{"formula": "Ir₂LiTb₂", "sg": "Immm, #71", "xc": "GGA-PBEsol", "energy to lift an f electron into the empty bands, in the Hubbard-I limit [eV]": 1.9}
{"formula": "As₂CaCu₄", "sg": "R3̄m, #166", "xc": "r²SCAN", "density [g/cm³]": 6.66, "cohesive energy [eV/atom]": 3.75, "states at Fermi level [per eV per atom]": 0.183}
{"formula": "zincblende indium(III) arsenide", "sg": "F4̄3m, #216", "xc": "HSE06+D3", "volume [Å³ per atom]": 27, "expt.": "volume = 27.79 Å³/atom (diffraction)"}
{"formula": "(101̄2)-oriented C₂MoTi surface", "sg": "P6₃/mmc, #194", "xc": "r²SCAN", "work function [eV]": 4.5}
{"formula": "Se₅Sn₂Y₄", "sg": "Immm, #71", "case": "wavelength: 555, thickness: 200", "xc": "r²SCAN", "least plasma energy over polarisations [eV]": 0.12, "ratio of the second-greatest to the greatest of the three principal plasma energies": 0.84, "reflectance at 555 nm [%]": 27, "plasmonic quality −ε1/ε2 at 555 nm": 0.00, "lightness L*": 60, "redness a*": 3}
{"formula": "PtSbAs", "sg": "P213", "case": "temperature: 900, bands: hse06, carriers: holes, doping: 19", "xc": "strained cells' stresses (r²SCAN)", "longitudinal modulus, as AMSET was given it [GPa]": 242}
{"formula": "MgAgAs", "sg": "F-43m", "case": "(110) surface", "xc": "r²SCAN", "surface energy [J/m²]": 0.7}
{"formula": "Ca₃N", "sg": "P3̄m1, #164", "xc": "phonons alone in r²SCAN, at 300 K", "mean free path of electrons at 300 K in r2SCAN [nm]": 37.8}
{"formula": "N₃OSc₄", "sg": "Pm3̄m, #221", "xc": "r²SCAN", "volume [Å³ per atom]": 11}
{"formula": "BeSiS3", "sg": "C2221", "case": "temperature: 300", "xc": "Boltzmann equation in r²SCAN+rVV10", "mean lattice thermal conductivity in r2SCAN with dispersion forces at 300 K [W/(m K)]": 24.2, "lattice thermal conductivity in its worst direction at 300 K by the Boltzmann equation in r2SCAN [W/(m K)]": 17.29, "ratio of the best direction's lattice thermal conductivity to the worst's at 300 K by the Boltzmann equation in r2SCAN": 1.62, "mean width of the phonons, as a share of their frequency, at 300 K by the Boltzmann equation in r2SCAN [%]": 0.45, "share of the lattice thermal conductivity that is tunnelling between modes at 300 K by the Boltzmann equation in r2SCAN [%]": 0.68}
{"formula": "CdSbAs", "sg": "I212121", "xc": "r²SCAN+rVV10", "bulk modulus [GPa]": 39}
{"formula": "S₃SbSc", "sg": "Pnma, #62", "xc": "r²SCANh", "volume [Å³ per atom]": 22}
{"formula": "CoReTb", "sg": "Cmcm, #63", "xc": "r²SCAN", "remark": "4f moments left out", "largest atomic moment [μB]": 1.55, "magnetisation [T]": 0.00, "size of the spin polarisation at Fermi level [%]": 0.00, "lead of parallel spins over the best other order [meV per magnetic atom]": -31}
{"formula": "ordered Na₀.₅Li₀.₅C₆", "sg": "Immm, #71", "xc": "r²SCAN", "magnetic moment [μB per atom]": 0.0}
{"formula": "(112)-oriented CuAu-ordered In₀.₅Ga₀.₅P surface", "sg": "P4̄m2, #115", "xc": "r²SCAN", "ionization energy [eV]": 5.5}
{"formula": "Ag₃Al₄Ga₂", "sg": "P3̄m1, #164", "case": "spin-orbit: if heavy", "xc": "r²SCAN", "logarithmic mean energy of the phonons that couple in r2SCAN, with any correction for spin-orbit coupling [meV]": 14.8, "London penetration depth without defects in r2SCAN, with any correction for spin-orbit coupling [nm]": 32, "coherence length without defects in r2SCAN, with any correction for spin-orbit coupling [nm]": 1892, "product of λ and the phonons' mean square energy in r2SCAN, with any correction for spin-orbit coupling [meV²]": 174}
{"formula": "LiNiO₂ (lithium nickelate)", "sg": "Pmmn, #59", "xc": "r²SCAN+U", "computed band gap [eV]": 0.8, "expt.": "LiNiO2 (R-3m): band gap = 0.4 eV (powder)"}
{"formula": "(101)-oriented Be₂S₄Si surface", "sg": "I4̄2m, #121", "xc": "r²SCAN", "surface energy [J/m²]": 0.4}
{"formula": "BaAl2Ge2", "sg": "Pnma", "case": "temperature: 300", "xc": "Boltzmann equation in PET-MAD, on a structure that the potential relaxed and DFT didn't", "share of the lattice thermal conductivity that is tunnelling between modes at 300 K by the Boltzmann equation in a learned potential [%]": 2.74, "share of the heat-carrying phonons' scattering that is by four-phonon collisions at 300 K by the Boltzmann equation in a learned potential [%]": 7.7, "free path beyond which half of the heat is carried at 300 K by the Boltzmann equation in a learned potential [nm]": 28.8, "lattice thermal conductivity along a at 300 K by the Boltzmann equation in a learned potential [W/(m K)]": 3.31, "lattice thermal conductivity along b at 300 K by the Boltzmann equation in a learned potential [W/(m K)]": 6.50, "lattice thermal conductivity along c at 300 K by the Boltzmann equation in a learned potential [W/(m K)]": 2.94}
{"formula": "Ag3Au3Ta2Te8", "sg": "R3m", "case": "temperature: 300, bands: hse06, carriers: holes, doping: 19", "xc": "AMSET without the carriers' screening of phonons (r²SCAN's bands fitted to HSE06's, with spin-orbit coupling)", "mobility of holes at 300 K by AMSET [cm²/(V s)]": 196, "mobility of holes at 300 K by AMSET along the second-best axis [cm²/(V s)]": 198, "share of polar phonons in the pure crystal's scattering of holes at 300 K [%]": 91, "rate at which polar phonons scatter holes in the pure crystal at 300 K [per ps]": 19.6, "mobility with 10¹⁹ holes per cm³ at 300 K by AMSET [cm²/(V s)]": 101, "conductivity with 10¹⁹ holes per cm³ at 300 K by AMSET [S/cm]": 162}
{"formula": "AgBi5Te2", "sg": "R3m", "xc": "r²SCAN+rVV10", "density [g/cm³]": 8.99, "energy above competing phases [meV/atom]": 43, "cohesive energy [eV/atom]": 2.69, "states at Fermi level [per eV per atom]": 0.103}
{"formula": "Mg4CuAg3Sb4", "sg": "I-42m", "xc": "Boltzmann equation in the hybrid HSE06", "remark": "without scattering by electrons; metallic, and in good metals electrons carry most of the heat; the lattice part leaves out scattering by electrons, so may be too high", "ratio of the best direction's lattice thermal conductivity to the worst's at 300 K by the Boltzmann equation in HSE06": 1.06, "lattice thermal conductivity in its worst direction at 300 K by the Boltzmann equation in HSE06 [W/(m K)]": 2.42, "mean lattice thermal conductivity at 300 K by the Boltzmann equation in HSE06 [W/(m K)]": 2.51}
{"formula": "La2MgO4", "sg": "Cmce", "xc": "r²SCAN", "density [g/cm³]": 6.32, "energy above competing phases [meV/atom]": 35, "cohesive energy [eV/atom]": 6.44}
{"formula": "(110)-oriented BiLiMg surface", "sg": "Cmmm, #65", "xc": "r²SCAN", "remark": "perhaps lowered by a distortion", "surface energy [J/m²]": 0.3}